A two-dimensional crystal of SnBi2Te4 was studied in HSE06@PBE, where its calculated smallest direct gap equals 1.102 eV.
LiAgTaNbO6 [R3] was studied in DFT-PBEsol, where its calculated smallest direct gap equals 2.074 eV.
Within r2SCAN+D3(BJ)-ATM+SOC, a two-dimensional crystal of calcium hydride iodide (CaHI) is found to have a calculated smallest direct gap of 4.169 eV.
Within MS2, GeSi3O8 [C2] (-0.8% biaxial strain in the (100) plane) is found to have a calculated smallest direct gap of 5.215 eV.
Within PBE+D3(BJ), CdSbS2Br [C2/m, #12] is found to have a calculated smallest direct gap of 1.558 eV.
cadmium sulfide (CdS) [P6_3mc, #186] (fixed CdSe cell) was studied in r2SCANh, where its calculated smallest direct gap equals 1.786 eV. Experimentally, unstrained CdS (P63mc) has a band gap of 2.42 eV (bulk).
Within HSE06@PBE, a two-dimensional crystal of WMoO6 (uniaxial strain of -1.2% parallel to the shortest primitive vector) is found to have a calculated smallest direct gap of 4.000 eV.
Within DFT-PBEsol, Ge9Si [I-4m2, #119] is found to have a calculated smallest direct gap of 0.256 eV.
Within DFT (LDA), RbKNb2O6 [P4/mmm, #123] is found to have a calculated smallest direct gap of 1.382 eV.
TiSi2C3 [P3m1, #156] ((0001) plane strained biaxially by -4.5%) was studied in GLLB-SC, where its calculated smallest direct gap equals 1.745 eV.
Ba3ZnP2S [P4/mmm, #123] (under an applied pressure of 1 GPa) was studied in PBE0, where its calculated smallest direct gap equals 2.111 eV.
Within B3PW91, Ga2PAs [P3m1, #156] is found to have a calculated smallest direct gap of 1.798 eV. In experiments on GaP0.5As0.5 (alloy, F-43m), the smallest direct gap is 2.04 eV (polycrystal, 1e+17 carriers per cm³, 300 K, electroreflectance).
Within B3LYP, zirconium titanate (ZrTiO4) [Cmmm, #65] is found to have a calculated smallest direct gap of 4.070 eV. Measurements on ZrTiO4 (alloy, Pbcn) find a band gap of 3.65 eV (diffuse reflectance at room temperature).
Within HSEsol, InAlN2 [P3m1, #156] is found to have a calculated smallest direct gap of 1.926 eV. Experiment gives Al0.5In0.5N (alloy, wurtzite, P63mc) an optical gap of 2.56 eV (film, sputtered on sapphire, degenerate n-type 10^20-10^21 cm-3, Burstein-Moss shifted).
Within HSE06@PBE, HfZrS3Se [P3m1, #156] (ε_[0001] = +2%, uniaxial) is found to have a calculated smallest direct gap of 2.280 eV.
Within HSE06@PBE, AlB2N3 [Cmc21] (at 4 GPa) is found to have a calculated smallest direct gap of 6.117 eV.
Within DFT (LDA), LaYAl2O6 [R32] (-2.4% biaxial strain in the (0001) plane, other dimensions held) is found to have a calculated smallest direct gap of 4.501 eV.
Within GW (G₀W₀@PBE), Tl2TeCl6 [Fm-3m, #225] is found to have a calculated smallest direct gap of 3.646 eV.
Within DFT (LDA), In2GeSiO7 [Cm, #8] is found to have a calculated smallest direct gap of 2.437 eV.
Within DFT (LDA), ZnSnSi2O7 [C2, #5] is found to have a calculated smallest direct gap of 3.221 eV.
alpha-lead(II) oxide [P4/nmm, #129] was studied in PBEsol+D3, where its calculated smallest direct gap equals 2.079 eV. As measured, PbO (P4/nmm) has a smallest direct gap of 2.84 eV (300 K, optical absorption).
Within HSE03, Sc2GaAlO6 [R3] (on the lattice of Sc2InAlO6) is found to have a calculated smallest direct gap of 4.997 eV.
Within HSE06@PBE, GaInO3 [R-3c, #167] is found to have a calculated smallest direct gap of 2.714 eV. When GaInO3 (β-Ga2O3 type, C2/m) is measured, the band gap is 3.3 eV (approximate).
Within DFT-PBE, Mg5S3Se2 [R3m] is found to have a calculated smallest direct gap of 2.707 eV.
Within DFT-PBE, cadmium orthosilicate (Cd2SiO4) [I4/mmm, #139] (fixed Mg2SiO4 cell) is found to have a calculated smallest direct gap of 3.066 eV.
Within WC, rutile GeO2 [P42/mnm] is found to have a calculated smallest direct gap of 1.514 eV. When it is measured, the band gap is 4.6 eV (rutile).
Within HSE06@PBE, Na2Ba2H3F3 [P-4m2, #115] (under an applied pressure of 6 GPa) is found to have a calculated smallest direct gap of 4.882 eV.
Within HSE06@PBE, SiO2 [C2/c] is found to have a calculated smallest direct gap of 7.627 eV. In experiments on SiO2 (P42/mnm), the optical gap is 8.75 eV (single crystal, 290 K, optical absorption threshold).
Within r2SCAN+rVV10, Ti2SiGeN4O2 [P1, #1] ((001) plane strained biaxially by +1%) is found to have a calculated smallest direct gap of 2.862 eV.
Within DFT-PBEsol, chalcopyrite CuGaSe2 [I-42d] (+3% uniaxial strain along [110]) (remark: doubtful: the gap is so narrow that the bands may be crossed or inverted) is found to have a calculated smallest direct gap of 0.131 eV. In experiments on unstrained CuGaSe2 (I-42d), the band gap is 1.6 eV.
Mg2SiGeO6 [R3, #146] ((0001) plane strained biaxially by +0.5%) was studied in PBE0@PBE, where its calculated smallest direct gap equals 7.561 eV.
cubic BaF2 [Fm-3m] was studied in GW (G₀W₀@PBE), where its calculated smallest direct gap equals 9.523 eV. Experimentally, BaF2 (Fm-3m) has a smallest direct gap of 11.0 eV (far-UV reflectance).